Compound & Symmetry & System & Functional & Result & experiment \\
\hline
trigonal AgBr2Na & P3m1 & using the NaAgCl2 cell parameters & r2SCAN & electron effective mass 0.30 m_e & - \\
CdMoO6Se & - & sheet & LDA & calculated smallest direct gap 3.268 eV & - \\
tetragonal Fe12PdPt3 & I4/mmm & - & MACE-MPA-0 (machine-learned potential) & ΔEf 0.0 eV per atom & - \\
monoclinic ordered Zr0.25Ti0.75O2 & Cm & under biaxial strain of -2% in the (100) plane & PBE & strain energy Es 9.014 meV per atom; average in-plane normal stress (+ tensile, − compressive) -5.450 GPa & - \\
orthorhombic PtSi2Zr & Pmn21 & under biaxial strain of +1.2% in the (001) plane & MACE-MPA-0 (machine-learned potential) & atomic volume 16 Å3/atom & - \\
Mg2Cd4BeSe7 & R3m & - & PET-MAD-S 1.6 (machine-learned potential) & atomic volume 26 Å3/atom & - \\
O4SiZn2-II & - & under biaxial strain of -1% in the (001) plane & SevenNet-0 (machine-learned potential) & atomic volume 12 Å3/atom & unstrained O4SiZn2 (R-3): volume 12.42 Å³/atom (diffraction) \\
CsAgO & I4/mmm & - & GLLB-SC & calculated smallest direct gap 3.662 eV & - \\
wurtzite Si0.5Ge0.5 & - & - & r2SCAN & ΔEf 0.0 eV per atom & - \\
orthorhombic ordered Mg0.25Cd0.75S0.5Se0.5 & Amm2 & under biaxial strain of -2.4% in the (010) plane & PBEsol & calculated smallest direct gap 1.028 eV & - \\
Al4NPAs2 & R3m & at 6 GPa & B3LYP & calculated smallest direct gap 0.986 eV & - \\
monoclinic ordered PbS0.5Te0.25Se0.25 & Pm & - & rVV10 & average Pb-site bond length (3 nearest neighbors) 3.017 angstrom & - \\